Computed values

Crystal  Space group  Case  experiment  Functional  Remark  Result
BaSrCl4  P4/mmm  -  -  RPA@r2SCAN  -  E_f -2.89 eV atom⁻¹
SrTa₂Sb₂O₁₁  Cm  -  -  PET-MAD-S 1.6 (machine-learned potential)  -  volume per atom 15.4 A^3/atom
Pb₂Cd₂S₃Se  R3m  -  -  MACE-MPA-0+D3(BJ) (machine-learned potential)  without LO-TO splitting  highest-frequency Γ mode without LO–TO splitting 271 1/cm
In2Al5Sb6As  R3m  -4.5% biaxial strain in the (0001) plane, other dimensions held  -  HSE06  -  average nearest-neighbor distance 2.589 Å; minimum first-shell distance around As 2.513 Å; first-shell As bond distance (max.) 2.594 Å
Hg2CuTi-type Mn₂CoGe  -  -  saturation moment per atom 0.7475 μB (polycrystal, 5 K, SQUID)  PBEsol  doubtful  net magnetization 0.75 μ_B/atom
SrPdH6  R-3m  on the lattice of SrNiH6  -  PBEsol  -  computed smallest valence-to-conduction band gap at the same k-point 1.946 eV
Pu₂Co  P-62m  -  -  PET-OMat-S (machine-learned potential)  doubtful: it relaxed to a cell whose proportions differ from the given one's by over 8%  E_f -0.08 eV atom⁻¹
C₁₀H₄N₂S₂  P-1  at 2 GPa  -  r2SCAN+D3(BJ)  -  first-shell H bond distance (max.) 1.081 Å; volume strain εV -10.21 %
Sc2MnCdC  P4/mmm  -  -  r2SCAN  -  electronic density of states near the Fermi level (within about 0.4 eV) 0.435 states/eV per atom; highest spin moment of any atom 3.140 μB
Fe₂Ni₉As  P4/mmm  at 2.5 GPa  -  MACE-MPA-0 (machine-learned potential)  -  volume per atom 11.2 A^3/atom
CI₂Se₄  Pna2₁  at 2 GPa  -  vdW-DF3-opt1  -  directionally averaged hole effective mass (harmonic mean) 1.562 mₑ
MgY₂  I4/mmm  +0.75% biaxial strain in the (100) plane  -  mTASK  -  computed E_gap 0.00 eV
TaP (tantalum phosphide)  I4₁md  -0.8% uniaxial strain along [110]  -  PBEsol  -  E_strained − E_unstrained 1.381 meV/atom; uniaxial tensile stress (negative in compression) -3.545 GPa
MgYAu2  P63/mmc  -  -  SOGGA11  -  volume per atom 21.4 A^3/atom
Ca₂NbO₄  I4/mmm  -  -  MACE-MPA-0 (machine-learned potential)  -  volume per atom 14.0 A^3/atom
Mn5ZnGa4  P4/mmm  -  -  SOGGA11  -  net magnetization 1.17 μ_B/atom
Ti2CN  C2/m  -  -  PBEsol  -  electronic density of states near the Fermi level (within about 0.2 eV) 0.316 states/eV per atom
NiBi2O6  Pnnm  -  -  PBEsol+DMFT  -  computed E_gap 0.00 eV
LaNiAl  P-6m2  -  -  MS-PBEl  -  volume per atom 21.8 A^3/atom
SbSeI (antimony selenoiodide)  Pnma  +2.25% biaxial strain in the (001) plane, other dimensions held  -  LDA  -  E_strained − E_unstrained 5.368 meV/atom; average in-plane stress (tensile positive) 1.267 GPa
2H-barium nickelate  -  +2% biaxial strain in the (0001) plane  -  PBEsol  doubtful  directionally averaged hole effective mass (harmonic mean) 2.282 mₑ
HfMnCoPt  Pmmm  -1% biaxial strain in the (001) plane  -  MACE-MPA-0 (machine-learned potential)  -  E_strained − E_unstrained 2.611 meV/atom; average in-plane stress (tensile positive) -2.896 GPa
V₄FeIr₅  P4/mmm  -  -  rMS-RPBEl  -  electronic density of states near the Fermi level (within about 0.2 eV) 1.076 states/eV per atom; near-EF spin polarization 0.34 %; highest spin moment of any atom 2.804 μB
rocksalt yttrium monoselenide  Fm-3m  at 3 GPa  YSe (Fm-3m) at ambient pressure: a = 5.75 Å (diffraction)  r2SCAN  -  lattice parameter along the a axis 5.696 Å; density ρ 6.033 g/cm³; average nearest-neighbor distance 2.848 Å; minimum first-shell distance around Se 2.848 Å; first-shell Se bond distance (max.) 2.848 Å; volume strain εV -3.250 %